DFT results

When a 3-atom Ir cluster on β-Si3N4(10-10) with 4.5 NH2 and 4.5 NH per nm² (lowest form found, unreacted with the surface) is calculated with DFT (PBEsol) (remark: the same calculation in r2SCAN+rVV10 missed its lab check; an atom lies within the surface; may include a change of the surface itself; rests on an intact structure that is metastable against reacting with the surface), the binding energy per atom against isolated adatoms (positive if bound) is 1.42 eV and the energy to detach one atom as an isolated adatom is 2.86 eV.
We ran r2SCAN-D4//ωB97X-D3(BJ) on gaseous MoCl (name: molybdenum monochloride) (remark: not checked against measurements) and found that its vertical ionization energy is 8.35 eV, its adiabatic ionization energy is 8.31 eV and its vertical electron affinity is 1.00 eV.
We ran HSE06 on r2SCAN geometries on an O atom (bonded to 1 In, 1 Ga and 1 Zn; 3.21 Å from the defect) at an O vacancy holding two H (charge 0; as two H on metals; the missing O was bonded to 2 In and 1 Zn; nearest metals In at 2.1 Å, In at 2.5 Å, Zn at 2.5 Å, Zn at 2.6 Å and Zn at 3.7 Å) in low-density amorphous InGaZnO4 (4.75 g/cm³) (remark: such values missed their lab check; a learned potential made the glass) and found that its quadrupole coupling C_Q of ¹⁷O is 5.84 MHz.
When the gas-phase ion-pair formation e⁻ + Mo(OEt) → Mo⁺ + OEt⁻ + e⁻ is calculated with ωB97M-V//ωB97X-D3(BJ) (remark: not checked against measurements), the thermochemical threshold energy at 0 K is 8.36 eV.
When a C atom (bonded to 3 H and Ga, and to Ru of the surface; one of 2 alike) of intact adsorbed GaMe3 on bare RuAl(110) (coverage 1.00 per nm²) is calculated with r2SCAN on r2SCAN+rVV10 geometries (remark: at best metastable, as a reacted form is lower), the Bader charge of C (ground state) is -0.41 e, the Bader charge of C (with the core hole, counting its charge) is -1.24 e, the adsorbate's gain of Bader electrons with the core hole (which overstates the charge transfer) is 0.55 and the range of the initial-state C 1s shifts over the like atoms (highest less lowest) is 0.26 eV.
When an aluminum substitutional (Al(C)) in cubic diamond (carbon) (charge +1, spin 1, about C3v symmetry) is calculated with DD-PBE0 on HSE06 geometries (remark: probably depends on the cell's size), the net spin on all the Al atoms is 0.11 electrons and the net spin on all the C atoms is 1.89 electrons.
We ran r2SCAN+rVV10 on beryllium at the tungsten position (Be(W)) in tungstenite (tungsten disulfide) [P63/mmc] and found that its Bader charge of the Be atom (defect charge 0) is 1.67 e, its Bader charge of the Be atom (defect charge -1) is 1.67 e and its Bader charge of the Be atom (defect charge -2) is 1.65 e.
We ran HSE06 hybrid DFT on a near-interface hydrogen interstitial in HfO2/SiO2/strained Si0.75Ge0.25(001) (lattice-matched in plane to Si) (1.6 Å into the amorphous SiO2 from interface 1, the upper (001) face of Si0.75Ge0.25 against SiO2, bonded to 1 O at charge +1, bonded to 1 Si at charge -1, Fermi level at the VBM of Si0.75Ge0.25, against H2 molecules) (remark: one site in one model; a lower state of another sort isn't counted; its depth differs with its charge; not checked against measurements) and found that its formation energy (charge +1) is 1.22 eV.
When the reaction Mo((CH3)3CN)2(N(CH3)2)2* → Mo(CH3C(CH2)(CH3)N)((CH3)3CN)(N(CH3)2)2* + H* on Mo(110) precovered with 3.4 C2H5 per nm² (1.75 nm² cell) is calculated with harmonic transition-state theory on r2SCAN+rVV10//rev-vdW-DF2 (remark: the same calculation in rev-vdW-DF2 missed its lab check on clean surfaces' barriers; the layer rearranges into a higher form than its reference, and a lower one may exist; may be too fast, as any rise to the separated fragments isn't counted), the log10 of the forward rate constant in s⁻¹ (200 °C) is 6.4, the log10 of the forward rate constant in s⁻¹ (300 °C) is 7.5, the log10 of the forward rate constant in s⁻¹ (400 °C) is 8.3 and the log10 of the reaction probability per collision from the gas (300 °C, if the layer doesn't block it) is 0.0.
We ran r2SCAN meta-GGA on rock-salt tantalum carbide (remark: not checked against measurements; the phonons aren't converged) and found that its electron-phonon coupling constant λ is 1.04, its transport electron-phonon coupling constant λ_tr is 1.47 and its logarithmic average phonon energy ω_log is 18.2 meV. In the lab, it shows an electron–phonon coupling constant of 0.65 (rock salt, powder, by McMillan's formula, specific heat and Tc with McMillan formula).
When Be on Ga's site at the extrinsic stacking fault on (111) in GaAs [F-43m] (charge -1) is calculated with PBEsol on rescaled r2SCAN geometries (VASP) (remark: not checked against measurements; uncertain by about 0.005 eV from the potential step across the fault), the segregation energy (on the site nearest the fault plane, negative if bound, from the side of the polar fault on which the guest's energy is lower) is 0.013 eV.
When an isolated pair of neutral Cr and W atoms (lowest electronic state found) is calculated with scalar-relativistic r2SCAN, the highest occupied orbital energy (1.3 Å apart) is -3.89 eV, the highest occupied orbital energy (1.4 Å apart) is -4.05 eV, the highest occupied orbital energy (1.5 Å apart) is -4.27 eV, the highest occupied orbital energy (1.6 Å apart) is -4.53 eV, the highest occupied orbital energy (1.8 Å apart) is -4.18 eV and the highest occupied orbital energy (2 Å apart) is -4.00 eV.